SrCaGe (Pnma, No. 62) by r2SCAN meta-GGA → calculated minimum direct band gap 0.76 eV
Ni2MnS3 (P-3m1, No. 164) by r²SCAN+rVV10 → E_form -0.61 eV per atom
Ba2VSi2O7Br (P4bm) by HSE06 hybrid DFT → site magnetic moment (max.) 1.51 μB, magnetization 0.00 T, energy of the lowest non-ferromagnetic order relative to the ferromagnetic state -5 meV per magnetic atom
FeF3 (R3, No. 146) by r²SCAN+U → V/N 12.3 Å³/atom; vs observed: FeF3 (R-3c): volume 12.98 Å³/atom (diffraction)